First-principles data

compound & symmetry & system & experiment & functional & remark & result \\
\hline
rhombohedral CdSSeSn & R3m & - & - & PBEsol & without LO-TO splitting & highest zone-center phonon frequency 193 cm⁻¹ \\
Au & - & (001) biaxial strain, ε = +2% & unstrained Au (Fm-3m): plasma energy 9.01 eV (unscreened Drude value), plasma energy 8.6 eV (Drude fit to optical data) & LDA & - & density of states within about 0.2 eV of the Fermi level 0.286 states/eV per atom; mean Fermi velocity 13.39 10⁵ m/s; Drude plasma energy (mean over directions) 8.902 eV; Drude plasma energy (in the basal plane) 8.909 eV; Drude plasma energy (along c) 8.888 eV; resistivity times mean free path, ρλ (mean over directions) 8.377 10⁻¹⁶ Ω m² \\
rhombohedral NaSe2Y & R-3m & - & - & LDA & - & bulk modulus 46 GPa \\
InP & - & (001) biaxial strain, ε = -1.5% & InP (F-43m): highest zone-centre phonon 304 cm⁻¹ (at room temperature, by Raman scattering, on a single crystal) & PBEsol & without LO-TO splitting & highest zone-center phonon frequency 304 cm⁻¹ \\
AlBN2 & P3m1 & -1.2% biaxial strain in the (10-10) plane & - & PBEsol & - & bulk modulus 266 GPa \\
rhombohedral CNNaO & R3m & - & formation enthalpy -405 kJ/mol (298.15 K, critically evaluated thermochemical data) & LAK & - & formation energy -1.13 eV per atom \\
rorisite (CaClF) & - & 2 GPa & - & r²SCAN0 & - & calculated band gap 8.30 eV \\
rhombohedral GeS & R3m & - & GeS (Pnma): smallest direct gap 1.6 eV (single crystal, room-temperature absorption) & PBE0 & doubtful: the step to a band edge, which was taken from another method's bands, may not hold here & calculated smallest direct gap 0.915 eV \\